Computed values

TiAu3 [Pmmn, orthorhombic]; HSE06; theoretical band gap 0.0 eV
WB4 [Immm]; PET-OMat-S (machine-learned potential); volume 9 Å³ per atom [experiment: WB4 (P63/mmc): volume 7.42 Å³/atom (diffraction)]
SrScAgTe3 [C2/m, monoclinic]; GGA-PBEsol (remark: without LO-TO splitting); highest zone-center phonon frequency 220 cm⁻¹
V3FeAl2C2 [P3m1], +2% biaxial strain in the (0001) plane; r²SCAN; lattice constant a 2.948 Å; lattice constant c 12.63 Å; density 5.006 g/cm³; mean distance to the nearest neighbour 2.173 Å; shortest distance from C to its first shell of neighbours 1.989 Å; longest distance from C to its first shell of neighbours 2.027 Å